the ordered Sn0.5Ge0.5O2 (001) surface in I41/a (8.2 Å slab) was studied in PBEsol+D3, where its calculated energy band gap equals 0.95 eV. the Ga2AlP3 (100) surface in Cmc21 (11.6 Å slab) was studied in rSCAN, where its calculated energy band gap equals 2.00 eV. Within DFT (LDA), a freestanding sheet of CoPI in Pca21 (1 monolayer) is found to have a calculated energy band gap of 0.00 eV. The (010) surface of SnSiO4 in Cmmm (13.0 Å film) was studied in PBEsol+D3, where its calculated energy band gap equals 1.38 eV. In experiments on Al0.5In0.5N (alloy, wurtzite, P63mc), the optical gap is 2.56 eV (film, sputtered on sapphire, degenerate n-type 10^20-10^21 cm-3, Burstein-Moss shifted). The (110) surface of InAlN2 in I-42d (10.1 Å film) was studied in DFT-PBE, where its calculated energy band gap equals 0.94 eV. Within DFT-PBE, the (11-20) surface of ScNb in P-6m2 (6.1 Å film) is found to have a calculated energy band gap of 0.00 eV. Within r2SCAN0, ordered Mg0.75Cd0.25O in P-43m is found to have a calculated energy band gap of 4.67 eV. In the lab, bulk InS (orthorhombic, Pnnm) shows a band gap of 2.11 eV (single crystal, 10 K, optical absorption). Within HSE06@PBE, a freestanding sheet of InS in C2/m (3L) is found to have a calculated energy band gap of 2.55 eV. BiAgK2 in Cmcm was studied in DFT-HSE06, where its calculated energy band gap equals 1.16 eV. Within DFT-r2SCAN, CrNaSe2 in R-3m is found to have a calculated energy band gap of 1.08 eV. In the lab, BN (P-6m2) shows an optical gap of 6.15 eV (nanostructure, 1 layer, 4 K, deep-UV reflectance contrast). A freestanding sheet of BN in P-6m2 (1 monolayer) was studied in DFT-HSE06, where its calculated energy band gap equals 5.62 eV. YSc3InN5 in Imm2 was studied in DFT-PBEsol, where its calculated energy band gap equals 0.47 eV. A freestanding sheet of Pt3SSe5 in P31m (2L) was studied in DFT-HSE06, where its calculated energy band gap equals 0.78 eV. Experiment gives bulk LiCl (Fm-3m) a band gap of 9.5 eV (approximate, exciton absorption not clearly separated, optical absorption). Within optB88-vdW, the B1 LiCl (110) surface (10.7 Å slab) is found to have a calculated energy band gap of 5.19 eV. Within PBE+SOC, rock-salt LaAs in Fm-3m is found to have a calculated energy band gap of 0.00 eV. the ordered Sn0.2Ge0.8S0.2Te0.8 (010) surface in Cm (8.4 Å slab) was studied in DFT (LDA), where its calculated energy band gap equals 0.76 eV. Within HSE06@PBE, PbMgSSe in R3m is found to have a calculated energy band gap of 1.30 eV. Within HSEsol, ordered CuBr0.5Cl0.5 in P-4m2 is found to have a calculated energy band gap of 2.21 eV. Measurements on LiIO3 (P63) find a band gap of 4.0 eV (room-temperature experimental gap). LiIO3 in P63 was studied in HSE06@PBE, where its calculated energy band gap equals 4.96 eV. When TiSrO3 (Pm-3m) is measured, the band gap is 3.2 eV (powder, photoelectrochemical photocurrent spectrum). cubic TiSrO3 in Pm-3m was studied in TPSS, where its calculated energy band gap equals 2.01 eV. Within HSE06@PBE, MoSeTe in Cm is found to have a calculated energy band gap of 1.11 eV. Within GW (G0W0 from PBEsol), ordered Hf0.5Zr0.5O2 in P-4m2 is found to have a calculated energy band gap of 5.97 eV. Within DFT-r2SCAN, the PdPtSi2 (010) surface in P21/m (7.1 Å slab) is found to have a calculated energy band gap of 0.00 eV. the ordered NbAs0.5P0.5 (010) surface in Pc (9.6 Å slab) was studied in DFT-r2SCAN (remark: doubtful: so small a gap may close between the k-points), where its calculated energy band gap equals 0.06 eV.